Ti$_3$MoS$_8$ in P-6m2; vdW-DF-cx; volume 18.4 Å³/atom
LaTeCl in P4/nmm, -1.2% uniaxial strain along [110]; DFT (r2SCAN); volume 28.6 Å³/atom
Sn$_2$ZrTiO$_6$ in Amm2; MACE-MPA-0 (machine-learned potential); volume 14.5 Å³/atom
Ta$_5$Ge$_3$ in I4/mcm, +1.2% biaxial strain in the (001) plane; PET-MAD-S 1.6 (machine-learned potential); volume 16.8 Å³/atom
WPtTe$_4$ in P2/m; r2SCAN+rVV10; volume 26.3 Å³/atom
marcasite-type OsP$_2$, -1% uniaxial strain along [100]; DFT (LDA); volume 14.5 Å³/atom; vs experimental value: unstrained OsP2 (Pnnm): volume = 14.64 Å³/atom (diffraction)
Cd4Se2STe in Pmm2, +3% uniaxial strain along [100]; DFT-PBE; volume 30.5 Å³/atom
Al4N3As in Amm2; PET-OMAD-S (machine-learned potential); volume 13.1 Å³/atom
InPO4 in Pnma; PET-OMat-S (machine-learned potential); volume 12.9 Å³/atom; vs experimental value: InPO4 (Cmcm): volume = 11.75 Å³/atom (diffraction)
Mg$_3$Al$_2$O$_6$ in R3m, +1.6% biaxial strain in the (0001) plane; rigid-ion Morse (force field); volume 10.7 Å³/atom
tetragonal WSi$_2$ in I4/mmm; MACE-MPA-0 (machine-learned potential); volume 13.5 Å³/atom; vs experimental value: volume = 13.48 Å³/atom (diffraction)
InGa$_4$AlP$_6$ in R3, -2% biaxial strain in the (0001) plane; MACE-MPA-0 (machine-learned potential); volume 21.2 Å³/atom